Crystal	Symmetry	Case	lab value	Method	Average volume per atom [Å3/atom]
ordered CdSe0.5Te0.5	R3m	(0001) plane strained biaxially by +1.5%	-	r2SCAN+D4	32.2
ordered In0.5Sc0.25Al0.25N	Cm	ε_[100] = +2%, uniaxial	-	PET-OMat-S (machine-learned potential)	14.3
KLaTi2O6	P4/mmm	-	-	MACE-MPA-0 (machine-learned potential)	12.2
tiemannite (mercuric selenide)	-	(001) plane strained biaxially by +1.5%	unstrained HgSe (F-43m): volume = 28.15 Å³/atom (diffraction)	PBE	31.3
cubic PZO	Pm-3m	relaxed from Pm-3m	PbZrO3 (Pbam): volume = 14.27 Å³/atom (100 K, diffraction)	r2SCAN	14.4
cubic LaTiO3	Pm-3m	-	volume = 12.05 Å³/atom (diffraction)	r2SCAN	12.2
halite (table salt)	-	ε_[001] = +2%, uniaxial	unstrained NaCl (Fm-3m): volume = 22.43 Å³/atom (diffraction)	PET-MAD-S 1.6 (machine-learned potential)	22.3
ordered Hf0.5Zr0.5O2	P-4m2	(100) plane strained biaxially by -1.2%	-	PET-MAD-S 1.6 (machine-learned potential)	11.0